formula  symmetry  system  method  remark  result  measured
intermetallic BaCu2Al  R-3m  -  HSE  -  calculated bandgap 0.00 eV  -
intermetallic Ti2WAl2  C2/m  -  HSE  -  volume per atom 15.9 A^3/atom  -
intermetallic Pd5Hf  Cmmm  -  PET-OMat-S (machine-learned potential)  -  formation energy per atom -0.64 eV per atom  -
RbCdBiBr6 (rubidium cadmium bismuth bromide)  P312  -  r²SCAN  -  B_0 13 GPa  -
NpSbTe  P4/nmm  -  LDA  -  volume per atom 25.8 A^3/atom  -
RbLiMoO4 (rubidium lithium molybdenum oxide)  P31c  (0001)-plane biaxial strain: +1%  HSE  -  out-of-plane strain normal to (0001) -0.500 %  -
intermetallic VMnIrNi  Pmmm  -  GGA-PBEsol  doubtful  magnetic moment per atom 0.33 μB per atom  -
CaSn2S3 (calcium tin sulfide)  P-3m1  -  GGA-PBEsol  -  lowest ω_opt(Γ) (< 0 if imaginary) 58.41 cm⁻¹; strong-absorption onset (α = 10 μm⁻¹) 1.780 eV; reflectivity at 589 nm 41.81 %; RI at 589 nm 4.494; k (589 nm) 0.839; RI at 193 nm 1.073  -
intermetallic MoPt5  P4/mmm  -  PET-OMat-S (machine-learned potential)  -  formation energy per atom -0.18 eV per atom  -
NiAuCo3In  P-6m2  -  GGA-PBEsol  -  volume per atom 13.2 A^3/atom  -
Sc5MnPd4  P4/mmm  spins ferromagnetic  HSE  doubtful: it includes the strain energy of another functional's geometry  formation energy per atom -0.76 eV per atom  -
intermetallic Sc6NiZn5  Immm  -  PET-OMat-S (machine-learned potential)  -  lowest ω_opt(Γ) (< 0 if imaginary) 62.33 cm⁻¹  -
Cs3SeO4F  I4/mcm  -  GGA-PBEsol  -  elastic modulus C33 44.11 GPa; elastic modulus C44 15.97 GPa; Poisson's ratio (Hill) 0.285; polycrystalline longitudinal sound velocity 3.007 km/s; transverse wave speed c_T in a polycrystalline solid 1.650 km/s; Debye temperature (elastic) 196.0 K  -
Ga2Te5 (gallium telluride)  I4/m  +2.25% shear deformation between [001] and [100]  HSE  doubtful  harmonic mean of the directional hole effective masses 0.458 m_e  -
intermetallic TiTaRe3  Fmm2  ε_biax = -3.6% in the (001) plane, all other strains zero  GGA-PBEsol  -  DOS within ~0.2 eV of E_F 0.580 states/eV per atom; strain-induced change in total energy 91.65 meV/atom; mean in-plane normal stress in the tension-positive convention -29.24 GPa  -
Rb3ClBr2  P-3m1  constrained to the Cs3ClBr2 lattice  GGA-PBEsol  -  isotropic shear modulus μ (Hill approximation) 5.04 GPa; Hill Young's modulus E_H 11.85 GPa; elastic modulus C11 12.69 GPa; elastic modulus C12 2.84 GPa; elastic modulus C13 2.72 GPa  -
GaAl2Sb3 (gallium aluminum antimonide)  P3m1  P3m1 site ordering, fraction of unlike pairs = 33%  r²SCAN  -  formation energy per atom -0.23 eV per atom  -
ScAl2N3 (scandium aluminum nitride)  Amm2  -  r²SCAN  -  electron band mass 0.65 m_e  -
AlGaTe2 (aluminum gallium telluride)  Cm  -  LDA  -  harmonic mean of the directional hole effective masses 0.267 m_e  -
AuCd2GaS4 (gold cadmium gallium sulfide)  I-42m  -  GGA-PBEsol  -  volume per atom 22.8 A^3/atom  -
C22H16N2  P21/c  -  HSE06+D3  doubtful: two programs disagree under rVV10  length of lattice vector b 7.625 Å  a = 9.059, b = 7.515, c = 12.102 Å (single crystal, 120 K, single-crystal X-ray diffraction, on the paper's own axes)
CClN  R3m  -  rVV10  -  lowest ω_opt(Γ) (< 0 if imaginary) 136.1 cm⁻¹  -
Ti2Cu3  I4/mmm  +2.25% shear strain between [001] and [100]  vdW-DF-C09  -  DOS within ~0.2 eV of E_F 1.012 states/eV per atom; spin polarisation near the Fermi level -0.50 %; highest spin magnetic moment among all atomic sites 0.174 Bohr magnetons  -
intermetallic CrRu2Ir6  C2/m  -  MACE-MPA-0 (machine-learned potential)  -  B_0 371 GPa  -